With PBE, we obtain for GeTaCSn (Pmm2, no. 25) a largest Ta–ligand distance in the first coordination shell of 2.078 Å.
With PBEsol, we obtain for MgZnO2 (C2/m, no. 12) ([001] axis strained uniaxially by +2%) a calculated smallest direct gap of 2.309 eV. In the lab, MgZnO2 (alloy, P63mc) shows a band gap of 4.5 eV (film).
With WC, we obtain for ScCu2InO4 (P-3m1, no. 164) a conduction-band effective mass of 0.49 mₑ.
Calculations on Cr2Se3 (R-3, no. 148) ([0001] axis strained uniaxially by +0.75%) with PBEsol yield a net magnetization of 0.00 μB per atom.
With PBE, we obtain for PdCoSe2 (R-3m, no. 166) an average DOS within approximately ±0.2 eV of the Fermi level of 0.890 states/eV per atom and a mean magnitude of the group velocity on the Fermi surface of 2.448 10⁵ m/s.
With PBE, we obtain for MnCoNi6 (P4/mmm, no. 123) (-1.5% strain along [001], no Poisson relaxation) an average distance from each atom to its closest neighbor of 2.475 Å, a d_min(Mn–first shell) of 2.507 Å and a largest Mn–ligand distance in the first coordination shell of 2.520 Å.
Calculations on In3GaO6 (R-3, no. 148) with SevenNet-l3i5 (machine-learned potential) yield an enthalpy of formation of -1.60 eV atom⁻¹.
With PBEsol, we obtain for ScZnAlO4 (R3m, no. 160) ((0001)-plane biaxial strain: -3%) (remark: without LO-TO splitting) a highest phonon wavenumber at q = 0 (without LO–TO splitting) of 713 cm^-1.
Calculations on Li2BaMgP2O8 (P-3m1, no. 164) with HSE06@PBE yield a calculated bandgap of 6.77 eV.
Calculations on Co2GeWO7 (Cm, no. 8) with PBEsol yield a mean distance between the germanium site and the 5 closest atoms of 1.883 Å.
With EAM (force field), we obtain for TiMoCu (F-43m, no. 216) a cell volume per atom of 19.3 Å³ per atom.
Calculations on MgCd3Cu2O6 (P3m1, no. 156) with PBEsol yield an enthalpy of formation of -1.10 eV atom⁻¹.
Calculations on Cu3Pt (Fm-3m, no. 225) with PBEsol yield an enthalpy of formation of -0.07 eV atom⁻¹. In experiments on Cu3Pt (Pm-3m), the formation enthalpy is -43.19 kJ/mol (powder, direct synthesis calorimetry).
With GFN1-xTB (tight binding), we obtain for TiSe2 (Pa-3) (at 2 GPa) a cell volume per atom of 18.6 Å³ per atom. In experiments on TiSe2 (P-3m1) at ambient pressure, the volume is 21.60 Å³/atom (diffraction).
Calculations on wurtzite LiI ((0001)-plane biaxial strain: -1.5%) with PBE+D3 yield a conduction-band effective mass of 0.34 mₑ.
With PBE, we obtain for YInAl2O6 (R32, no. 155) a calculated smallest direct gap of 2.218 eV.
Calculations on shandite-type Ni3Sn2S2 (R-3m, no. 166) (under 5 GPa pressure) with LDA yield an average DOS within approximately ±0.2 eV of the Fermi level of 0.463 states/eV per atom.
Calculations on SrLaScO4 (I4mm) with PBEsol (remark: without LO-TO splitting) yield a highest phonon wavenumber at q = 0 (without LO–TO splitting) of 628 cm^-1.
With MACE-MPA-0+D3(BJ) (machine-learned potential), we obtain for Na2TaNbO6 (R3, no. 146) (remark: without LO-TO splitting) a highest phonon wavenumber at q = 0 (without LO–TO splitting) of 783 cm^-1.
With PBEsol, we obtain for Sr6SnGeO2 (Imm2, no. 44) a cell volume per atom of 25.9 Å³ per atom.
With r²SCAN, we obtain for Li7Cu2N3 (R-3m) a cell volume per atom of 10.9 Å³ per atom.
Calculations on a 2D slab of CdSn5O6 (at the lattice parameters of MgSn5O6) with PBE (remark: doubtful) yield an E_vac − E_VBM of 4.55 eV.
With optB88-vdW, we obtain for Sn3S4Se2 (P-3m1, no. 164) a calculated smallest direct gap of 0.867 eV.
With PBE, we obtain for FeCo9 (Amm2) (at 1.5 GPa) a largest Fe–ligand distance in the first coordination shell of 2.510 Å and a relative volume variation of -0.711 %.
Calculations on Hf2VNiSi4 (Pm, no. 6) with LDA yield an average DOS within approximately ±0.2 eV of the Fermi level of 0.541 states/eV per atom.
Calculations on Pt2Ni6GeSi7 (Pm) (-3% biaxial strain in the (001) plane) with LDA yield an average DOS within approximately ±0.4 eV of the Fermi level of 0.341 states/eV per atom.
Calculations on GeSi3 (P-4m2, no. 115) ((100)-plane biaxial strain: +1.5%) with PBEsol (remark: doubtful: the gap is so narrow that the bands may be crossed or inverted) yield a calculated bandgap of 0.13 eV.
With rSCAN, we obtain for GaAlAs2 (P3m1, no. 156) (at the lattice parameters of GaAlP2) a calculated bandgap of 1.53 eV.
With RPBE, we obtain for Bi2TiAlO6 (R3, no. 146) (remark: doubtful: it includes the strain energy of another functional's geometry) an enthalpy of formation of -1.82 eV atom⁻¹.
With PBE, we obtain for TiFe2Co2Ni7 (P-4m2, no. 115) (at the lattice parameters of MnFe2Co2Ni7) (remark: doubtful) a calculated bandgap of 0.00 eV.
Calculations on alpha-NaS with PBE+D3(BJ) yield a calculated bandgap of 0.86 eV.
With PET-OMat-S (machine-learned potential), we obtain for L10 FePd (under 2.5 GPa pressure) (remark: without LO-TO splitting) a highest phonon wavenumber at q = 0 (without LO–TO splitting) of 259 cm^-1.